First-principles data

[PET-MAD-S 1.6 (machine-learned potential)] stannite-type Cu2ZnSiSe4: formation energy per atom = -0.49 eV/atom
[r²SCAN-L] TaMnIrNi (Pmmm) (remark: doubtful: it includes the strain energy of another functional's geometry): formation energy per atom = -0.40 eV/atom
[PET-OMAD-S (machine-learned potential)] InGa3NAs3 (Cm): formation energy per atom = -0.13 eV/atom
[vdW-DF3-opt2] cubic KBaHgSb (#216): formation energy per atom = -0.73 eV/atom
[RPA@r²SCAN] Cu3Au-type PtCu3: formation energy per atom = -0.17 eV/atom [lab value: formation enthalpy = -43.2 kJ/mol]
[SevenNet-l3i5 (machine-learned potential)] rhombohedral Ga3Al2N4As (#160) (remark: doubtful: it relaxed to a cell whose proportions differ from the given one's by over 8%): formation energy per atom = -0.66 eV/atom
[HSE06] tetragonal SrMg2SnSi (#107): formation energy per atom = -0.39 eV/atom
[r²SCAN] orthorhombic Mo2RhIr (#47): formation energy per atom = -0.26 eV/atom
[PET-OMat-S (machine-learned potential)] monoclinic Li2CaBr4 (#12): formation energy per atom = -1.89 eV/atom
[vdW-DF-cx] InB3P3Sb (R3m) (remark: doubtful: it includes the strain energy of another functional's geometry): formation energy per atom = 0.15 eV/atom
[PBEsol] rhombohedral In4Al3As2P5 (#160): formation energy per atom = -0.31 eV/atom
[PBEsol] hexagonal Ta5NbN6 (#189): formation energy per atom = -1.26 eV/atom
[WC] monoclinic CdAl2GeSbAs3 (#8) (remark: doubtful: it includes the strain energy of another functional's geometry): formation energy per atom = -0.18 eV/atom
[RPA@r²SCAN] CaPdTe (F-43m): formation energy per atom = -1.16 eV/atom
[PET-MAD-S 1.6+D3(BJ) (machine-learned potential)] Cs2NaInH6 (Fm-3m): formation energy per atom = -0.21 eV/atom
[r²SCAN] orthorhombic SrCaMgAsP (#36): formation energy per atom = -1.28 eV/atom